Calculated properties

crystal; space group; case; observed; method; remark; calculated lowest direct band-gap energy E_dir [eV]
GaO4TlZn(11-20) surface; R3m; 6.8 Å thick; -; GGA-PBEsol; -; 0.707
GeSb2Se4; R3m; two-dimensional (2D) nanosheet, 1L nanosheet; -; optB88-vdW; doubtful: the gap is so narrow that the bands may be crossed or inverted; 0.345
BiSbTe3; C2/m; -; -; HSE03; -; 0.188
skippenite (Bi2Se2Te); -; two-dimensional (2D) nanosheet, layer count 2; bulk Bi2Se2Te (alloy, R-3m): band gap 0.25 eV (ARPES at 10-80 K); PBE0@PBE; -; 1.711
baddeleyite (zirconium(IV) oxide); -; (100) facet, 10.1 Å thick; bulk ZrO2 (monoclinic, P21/c): smallest direct gap 5.3 eV (electron energy loss spectroscopy); GGA-PBEsol; -; 3.482
tetradymite-type Sb2SeTe2; -; two-dimensional (2D) nanosheet, 1L nanosheet; bulk Sb2SeTe2 (R-3m): band gap 0.34 eV (296 K, optical transmission); PBE+D3(BJ); -; 0.932
α-plumbous fluoride(001) surface; Pnma; 11.5 Å thick; bulk PbF2 (cubic, Fm-3m): band gap 5.0 eV; GLLB-SC; -; 7.629
chalcopyrite AISe(110) surface; I-42d; 6.4 Å thick; bulk AgInSe2 (chalcopyrite, I-42d): band gap 1.24 eV; r²SCAN; -; 1.733
rhombohedral CsGeCl3; R3m; -; -; GLLB-SC; -; 3.228
HgPbTe2; R3m; two-dimensional (2D) nanosheet, 1L nanosheet; -; SCAN; -; 0.435
GaIn4Sb5(100) surface; Imm2; 6.8 Å thick; bulk Ga0.2In0.8Sb (alloy, F-43m): band gap 0.23 eV (polycrystal, 300 K, electrical and optical); GGA-PBEsol; doubtful: the gap is so narrow that the bands may be crossed or inverted; 0.278
hafnium zirconate(100) surface; P21; 10.1 Å thick; -; LAK; -; 3.912